GGA-PBEsol gives orthorhombic SnPb2Se3 (Pmmm) a cell volume per atom of 24.8 Å³ per atom.

CHGNet 0.3.0 (machine-learned potential) predicts that Au2CuInSn (P3m1) (-1.5% biaxial strain in the (11-20) plane) has a cell volume per atom of 21.5 Å³ per atom.

PET-MAD-S 1.6 (machine-learned potential) gives rhombohedral TiMg2SiO6 (R3) (-2% uniaxial strain along [1-100]) a cell volume per atom of 9.4 Å³ per atom.

GGA-PBEsol predicts that hexagonal Co4C2AsCl (P-6m2) (at 8 GPa) has a cell volume per atom of 10.2 Å³ per atom.

PET-MAD-S 1.6 (machine-learned potential) predicts that thortveitite (scandium disilicate) (C2/m) (+3% biaxial strain in the (001) plane) has a cell volume per atom of 11.9 Å³ per atom. Measurements on unstrained Sc2Si2O7 (C2/m) find a volume of 11.47 Å³/atom (diffraction).

MACE-MPA-0+D3(BJ) (machine-learned potential) predicts that rhombohedral Al2Sc2YN5 (R3m) (+1.5% biaxial strain in the (10-10) plane) has a cell volume per atom of 10.9 Å³ per atom.

MACE-MPA-0 (machine-learned potential) gives orthorhombic NbZrHf2O8 (Pmm2) (-1.2% biaxial strain in the (010) plane) a cell volume per atom of 11.2 Å³ per atom.

r²SCAN gives MgCu2-type Pt2Ba a cell volume per atom of 21.6 Å³ per atom.